{"formula": "TaW2SnSe3S5", "sg": "#156", "case": "+0.8% biaxial strain in the (0001) plane", "xc": "PBE+D3(BJ)", "computed band gap [eV]": 0.00}
{"formula": "wurtzite aluminum nitride", "sg": "#186", "case": "+1.6% biaxial strain in the (10-10) plane, other dimensions held", "xc": "HSEsol", "computed band gap [eV]": 5.54, "measured": "unstrained AlN (wurtzite, P63mc): band gap 6.2 eV (300 K, direct)"}
{"formula": "LiLaIn6", "sg": "#123", "xc": "r²SCAN", "computed band gap [eV]": 0.00}
{"formula": "ReSeTe", "sg": "#187", "case": "on the lattice of WSeTe", "xc": "rev-vdW-DF2", "computed band gap [eV]": 0.00}
{"formula": "AlB2Sb3", "sg": "#164", "xc": "HSEsol", "computed band gap [eV]": 0.00}
{"formula": "Ba4BiAsSb2O12", "sg": "I4/mmm", "case": "+2% uniaxial strain along [001], other dimensions held", "xc": "GGA-PBEsol", "computed band gap [eV]": 0.00}
{"formula": "CdZnSSe", "sg": "P3m1", "xc": "HSE06@PBE", "computed band gap [eV]": 1.66, "measured": "Cd0.5Zn0.5S0.5Se0.5 (wurtzite, P63mc): band gap 2.45 eV (film, 300 K, optical transmission)"}
{"formula": "ordered ZnS0.875Se0.125", "sg": "#156", "xc": "PBE0@PBE", "computed band gap [eV]": 3.67}
{"formula": "YScInN3", "sg": "#107", "xc": "r²SCAN", "computed band gap [eV]": 1.09}
{"formula": "sulvanite-type copper tantalum selenide", "case": "+2.4% uniaxial strain along [111]", "xc": "optB88-vdW", "computed band gap [eV]": 1.56, "measured": "unstrained Cu3TaSe4 (sulvanite, P-43m): band gap 2.35 eV"}
{"formula": "MoRu", "sg": "#187", "xc": "r²SCAN", "computed band gap [eV]": 0.00, "measured": "Mo0.5Ru0.5 (alloy): band gap 0 eV (a metal, no gap)"}
{"formula": "Ga2AlP3", "sg": "#119", "case": "on the lattice of Ga2AlAs3", "xc": "HSE06@PBE", "computed band gap [eV]": 2.01}